crystal	symmetry	system	method	remark	result	experiment
ordered Zr0.25Ti0.75O2	P2/m	+1.5% (100) biaxial strain	PET-OMAD-S (machine-learned potential)	-	strain energy per atom 4.344 meV/atom; average in-plane normal stress (+ tensile, − compressive) 4.375 GPa	-
zinc-blende AlP	F-43m	-	HSE06@PBE	-	computed minimum direct energy gap 4.138 eV	smallest direct gap = 3.6 eV (298 K)
ordered PbSe0.75Te0.25	P4mm	-	r²SCAN+rVV10	-	volume 30.3 Å³ per atom	-
AgHF2	R-3m	at the lattice parameters of NaHF2	HSE06@PBE	-	computed minimum direct energy gap 3.377 eV	-
Ge4N4OS	Cm	-	SevenNet-0 (machine-learned potential)	-	volume 15.0 Å³ per atom	-
Ag2Cu3InSn2	Pm	-2% biaxial strain in the (100) plane	PET-OMAD-S (machine-learned potential)	-	volume 17.3 Å³ per atom	-
polar orthorhombic HfO2	Pca21	-	PBE	-	energy relative to the P21/c phase 26.61 meV/atom	-
Co4Mn2SiSb	R-3m	-	PET-OMat-S (machine-learned potential)	-	Hill shear modulus 78.12 GPa; Hill Young's modulus EH 204.5 GPa; elastic stiffness c11 311.1 GPa; elastic stiffness c12 121.5 GPa; elastic stiffness c13 103.6 GPa; elastic stiffness c33 322.2 GPa	-
Cs2RbBiF6	Fm-3m	on the lattice of Cs2RbYF6	HSE06@PBE	-	computed band gap Eg 6.14 eV	-
ordered AlP0.875As0.125	Cm	-1% (010) biaxial strain	PBEsol	doubtful	electron effective mass m* 0.20 m_0	-
Pb2HgSeTe2	I4mm	-	PBE	-	volume 32.0 Å³ per atom	-
VCrO4	Cmmm	-1% strain applied along the [001] axis	PBE	-	volume 9.8 Å³ per atom	unstrained VCrO4 (Cmcm): volume = 11.38 Å³/atom (diffraction)